Calculated properties

At the r2SCAN+rVV10 level, sodium trichloromercurate (Pnma) shows a calculated min. direct gap (incl. SOC) of 3.17 eV.

At the r2SCAN+rVV10 level, Bi2TeSe2 (R3m) shows a calculated min. direct gap (incl. SOC) of 0.08 eV. In experiments on Bi2TeSe2 (alloy, R-3m), the band gap is 0.25 eV (ARPES at 10-80 K).

At the DFT (r2SCAN) level, Ba4InSbO8 (Cmmm) shows a calculated min. direct gap (incl. SOC) of 3.38 eV.

At the DFT (r2SCAN) level, CaHgO2 (R-3m) shows a calculated min. direct gap (incl. SOC) of 3.25 eV.

According to DFT (r2SCAN), lithium hexafluoroaurate (R-3) has a calculated min. direct gap (incl. SOC) of 2.65 eV.

At the r2SCAN+rVV10 level, Ba6N2Te3 (R-3c) shows a calculated min. direct gap (incl. SOC) of 1.81 eV.

At the DFT (r2SCAN) level, BIT (Cc) shows a calculated min. direct gap (incl. SOC) of 2.66 eV.

According to r2SCAN+rVV10, Cs2Li3I5 (C2/m) has a calculated min. direct gap (incl. SOC) of 4.29 eV.

According to DFT (r2SCAN), Pb3Zr2TiO9 (Cm) has a calculated min. direct gap (incl. SOC) of 3.06 eV.

According to r2SCAN+rVV10, CsYbBr3 (Pm-3m) has a calculated min. direct gap (incl. SOC) of 0.35 eV.

According to DFT (r2SCAN), Ba2YAuO6 (Fm-3m) has a calculated min. direct gap (incl. SOC) of 2.06 eV.

At the r2SCAN+rVV10 level, Sr2Hf3S8 (C2/m) shows a calculated min. direct gap (incl. SOC) of 2.07 eV.

According to DFT (r2SCAN), Al4Sb2O9 (Pbam) has a calculated min. direct gap (incl. SOC) of 3.44 eV.

According to DFT (r2SCAN), TlPt2S3 (P-3m1) has a calculated min. direct gap (incl. SOC) of 1.08 eV.

According to DFT (r2SCAN), Bi3GaO6 (Cmc21) has a calculated min. direct gap (incl. SOC) of 2.52 eV.

According to DFT (r2SCAN), WO3 (Cmcm) has a calculated min. direct gap (incl. SOC) of 1.96 eV. As measured, WO3 (P21/c) has a smallest direct gap of 3.5 eV (direct optical gap, photoelectrochemical).

According to r2SCAN+rVV10, Te2Se (R3m) has a calculated min. direct gap (incl. SOC) of 0.48 eV.

At the r2SCAN+rVV10 level, PtSn3S8 (R-3m) shows a calculated min. direct gap (incl. SOC) of 1.36 eV.

At the DFT (r2SCAN) level, silver pyrotungstate (P-1) shows a calculated min. direct gap (incl. SOC) of 1.84 eV.

According to DFT (r2SCAN), Ag3BiS3 (R3c) has a calculated min. direct gap (incl. SOC) of 1.18 eV.

At the r2SCAN+rVV10 level, Ta(NH3)3F5 (P21/c) shows a calculated min. direct gap (incl. SOC) of 5.40 eV.

According to r2SCAN+rVV10, LaTeCl (P4/nmm) has a calculated min. direct gap (incl. SOC) of 0.66 eV.

According to r2SCAN+rVV10, LaBi5O9 (Cm) has a calculated min. direct gap (incl. SOC) of 1.43 eV.

According to r2SCAN+rVV10, MgGa2Te4 (I-4) has a calculated min. direct gap (incl. SOC) of 1.79 eV.